First-principles data

Na on Mg's site in MgC20N2F28 (P-1) was studied in the study of a defect (r2SCAN+rVV10, against HSE06's band edges), where its defect formation energy (DFE) with EF at the center of the band gap, under defect-favoring growth conditions equals -1.80 eV.
Within r2SCAN, the (0001) surface plane of Pt2Au3 (R-3m, #166) is found to have an energy of oxygen adsorption with the regularized-restored SCAN (r²SCAN) functional of 2.69 eV, an energy of adsorption of CO (r²SCAN meta-GGA) of -0.48 eV and an atomic oxygen adsorption energy minus CO adsorption energy from the r²SCAN meta-GGA of 3.167 eV.
Y2AgCd (P4/mmm, #123) was studied in r2SCAN, where its calculated density equals 6.62 g/cm^3, its E_compound − E_competing phases equals 5 meV/atom, its atomization energy per atom equals 3.40 eV/atom and its electronic density of states at the Fermi level N(EF) equals 0.73 per eV per atom.
As measured, BaAg2SiS4 (I-42m) has a smallest direct gap of 2.7 eV (powder, diffuse reflectance). Within HSE06, BaAg2SiS4 (I222) is found to have a calculated direct band gap of 2.25 eV.
Au4Al (I4/m, #87) was studied in r2SCAN, where its magnetization M equals 0.00 μB/atom.
Within r2SCAN+rVV10, Nd4RuAl (F-43m) is found to have an equilibrium crystal shape (ECS) elongation of 1, an equilibrium morphology flatness of 1, a weighted surface energy of the Wulff shape of 1.22 J/m^2, a nanoparticle formation energy (size 5 nm) of -0.041 eV/atom, an equilibrium morphology sphericity of 0.98 and a contribution of {100} to the surface area of the equilibrium crystal shape (ECS) of 6 %.
Within HSE06, on the structure from r2SCAN, BaNd2NiO5 (Immm) is found to have a high-frequency dielectric constant of 4.22.
Within r2SCAN, YMg2Pd5 (I4/mmm) is found to have a calculated density of 8.45 g/cm^3, an E_compound − E_competing phases of 24 meV/atom, an atomization energy per atom of 4.28 eV/atom and an electronic density of states at the Fermi level N(EF) of 0.28 per eV per atom.
Sr16Y8Ta7NbO48 (I4/m, #87) was studied in r2SCAN, where its calculated density equals 6.23 g/cm^3, its E_compound − E_competing phases equals 16 meV/atom and its atomization energy per atom equals 6.68 eV/atom.
MgScAlO4 (P2/m) was studied in HSE06, where its calculated E_gap equals 5.94 eV.
CdInGaTe4 (I-4, #82) was studied in r2SCAN, where its atomic volume equals 34.3 Å³ per atom.
Within HSE06, Ta4Nb7AsO28F4 (Cmm2, #35) is found to have a calculated Eg (with SOC) of 3.17 eV, a calculated density of 6.28 g/cm^3 and an E_compound − E_competing phases of 93 meV/atom.